PBE predicts that ZrTiPt2Si4 [Pm] (+0.75% biaxial strain in the (010) plane) has a longest Pt bond length in the first coordination shell of 2.788 angstrom and a (010) out-of-plane strain of -0.813 %.
PBEsol gives Cs2AuInCl6 [P4/mmm, no. 123] a crystal density of 4.605 g/cm3, an average nearest-neighbor distance ⟨d_NN⟩ of 2.746 angstrom, a unit cell dimension a of 5.140 angstrom, a lattice constant c of 10.79 angstrom and an average distance from the Cl site to its 2 nearest neighbors of 2.612 angstrom.
PBE gives ordered Ge1.5Si1.5N4 [R3, no. 146] (biaxial ε_∥ = +1.5%, (0001) plane) a strain energy E_s of 7.289 meV atom⁻¹ and an avg. in-plane stress (+ = tension) of 7.212 GPa.
As measured, unstrained TiO2 (P42/mnm) has a volume of 10.41 Å³/atom (diffraction). Buckingham (force field) gives columbite titanium dioxide (biaxial ε_∥ = -0.5%, (010) plane) a cell volume per atom of 10 Å^3/atom.